DFT (PBEsol) predicts that Al1 Na1 O6 Pb2 (R3, No. 146) has a volume of 12.3 Å³/atom.
hybrid DFT (HSE06) predicts that ScIrNiIn (F-43m) has a volume of 16.0 Å³/atom.
PET-MAD-S 1.6 (machine-learned potential) predicts that Ca3 Ge2 Sn1 Te6 (P1, No. 1) has a volume of 31.5 Å³/atom.
DFT (LDA) predicts that F (P6_3/m, No. 176) (under an applied pressure of 4 GPa) has a volume of 10.2 Å³/atom.
r²SCAN+rVV10+SOC predicts that F2 In1 Tl1 (Imma, No. 74) has a volume of 19.5 Å³/atom.
DFT (PBEsol) predicts that As1 Ga2 In3 N4 (R3m, No. 160) (+1.5% uniaxial deformation along [0001]) has a volume of 16.0 Å³/atom.
DFT (PBEsol) predicts that As1 Cu5 (Cmmm, No. 65) has a volume of 12.1 Å³/atom.
hybrid DFT (HSE06) predicts that Fe2 Ru1 Zn3 (P4/mmm, No. 123) (remark: doubtful: the cell isn't fully relaxed) has a volume of 13.7 Å³/atom.
DFT (r2SCAN) gives Hg3ZnS2Te2 (Pmm2) (-2.4% biaxial strain in the (001) plane) a volume of 28.3 Å³/atom.
PET-MAD-S 1.6 (machine-learned potential) gives C1 N3 Nb1 Zr3 (Amm2, No. 38) a volume of 12.0 Å³/atom.
r²SCAN-L gives Ga1 Hf4 In1 N2 (P-6m2, No. 187) a volume of 16.1 Å³/atom.
PET-OMAD-S (machine-learned potential) predicts that C3 Lu2 N6 (R-3c, No. 167) (+1.6% uniaxial deformation along [1-100]) has a volume of 14.9 Å³/atom. In the lab, unstrained C3 Lu2 N6 (R-3c) shows a volume of 15.13 Å³/atom (293 K, diffraction).
MACE-MPA-0 (machine-learned potential) predicts that Hf3 In1 Ti2 (Cmmm, No. 65) has a volume of 20.4 Å³/atom.
r²SCAN+SOC gives Au3 Bi2 Sn1 (I4/mmm, No. 139) a volume of 24.8 Å³/atom.
SevenNet-0 (machine-learned potential) predicts that Mo1 N6 Ti1 Zr4 (P3m1, No. 156) has a volume of 11.5 Å³/atom.
DFT (PBEsol) predicts that Al1 Cu1 Ni1 Ti1 (F-43m, No. 216) (under biaxial strain of -1% in the (001) plane) has a volume of 12.7 Å³/atom.
MACE-MPA-0 (machine-learned potential) gives Cl4 O2 Rb2 Ru1 (I4/mmm, No. 139) a volume of 30.4 Å³/atom.
PET-OMat-S (machine-learned potential) predicts that YMnIrGe2 (F222) has a volume of 17.6 Å³/atom.
DFT (r2SCAN) predicts that Cu4 K1 Nb2 S8 Tl1 (Pm, No. 6) (under biaxial strain of +1% in the (100) plane) has a volume of 23.9 Å³/atom.
rVV10 gives Se6 Sn2 Te1 (P-31m, No. 162) a volume of 27.7 Å³/atom.
HISS gives Al1 Fe3 Si2 (P4/mmm, No. 123) a volume of 10.1 Å³/atom.
PET-OMat-S (machine-learned potential) gives Cd3 S1 Te3 Zn1 (Pmm2, No. 25) (+1% uniaxial deformation along [001]) a volume of 31.8 Å³/atom.
HSE03 gives Cu1 La2 Os1 Si6 (Amm2, No. 38) a volume of 17.9 Å³/atom.
DFT (r2SCAN) gives Al2 Ni3 Ta1 (P4/mmm, No. 123) a volume of 12.5 Å³/atom.
PET-MAD-S 1.6+D3(BJ) (machine-learned potential) predicts that Al1 Na1 P2 S3 Se3 (P1, No. 1) has a volume of 22.3 Å³/atom.
rVV10 gives TeSe2 (C2) (-1% uniaxial strain along [010]) (remark: doubtful: it relaxed to a cell whose proportions differ from the given one's by over 8%) a volume of 29.3 Å³/atom.
DFT (r2SCAN) gives Ge1 Si4 Sn3 (Pmm2, No. 25) (under an applied pressure of 2 GPa) a volume of 24.8 Å³/atom.
PET-OMat-S (machine-learned potential) gives Br3 I1 In1 K1 Rb2 (Pm, No. 6) a volume of 42.6 Å³/atom.
hybrid DFT (HSE06) gives Cu2InGaSeS3 (Cm) a volume of 20.9 Å³/atom.
optB88-vdW gives Co1 Sn2 (Fm-3m, No. 225) a volume of 20.9 Å³/atom. In experiments on Co1 Sn2 (I4/mcm), the volume is 18.42 Å³/atom (diffraction).
DFT (LDA) gives Fe3 Mo1 Si2 (P4/mmm, No. 123) a volume of 10.8 Å³/atom.
PET-OMAD-S (machine-learned potential) predicts that Pb2HgZnTe4 (Pmm2) (remark: doubtful: it relaxed to a cell whose proportions differ from the given one's by over 8%) has a volume of 36.5 Å³/atom.